First-principles data

## PtMo3Nb4 (Pmmm)
r²SCAN results
lattice parameter a: 3.260 angstrom
lattice constant b: 4.555 angstrom
c-axis lattice parameter: 8.991 angstrom
density ρ: 10.63 g/cm3
mean distance to the closest neighbouring atom: 2.749 angstrom
mean nearest-neighbour (NN) distance of niobium for a coordination number of 8: 2.789 angstrom

## SnAs2Te4 (R-3m)
HSEsol results
calculated direct gap Eg,dir: 0.419 eV

## AuLaBaS2Se (Cmcm)
PBEsol results
remark: without LO-TO splitting
ω_max(Γ): 259 cm^-1

## ScYRb2S4 (P-3m1)
MS-PBEl results
electron effective mass m*: 0.89 m₀

## RbMgN3O6 (R3)
r²SCAN+D3(BJ)-ATM results
remark: without LO-TO splitting
ω_max(Γ): 1415 cm^-1

## Ti4C2PSe (P-6m2)
PBEsol results
C33: 360.0 GPa
C44: 173.7 GPa
polycrystalline Poisson's ratio ν (Hill average): 0.214
polycrystalline longitudinal sound velocity: 8.284 km/s
speed of sound (shear waves, polycrystal): 4.995 km/s
Debye temperature (elastic): 706.0 K

## Cu3Ni2 (P-3m1)
r²SCAN results
formation energy from the elements: 0.31 eV atom⁻¹

## Ba2As (I4/mmm), +3% isotropic strain within the (100) plane
r²SCAN results
V/N: 39.7 Å^3/atom
measured: unstrained Ba2As (I4/mmm): volume 38.07 Å³/atom (diffraction)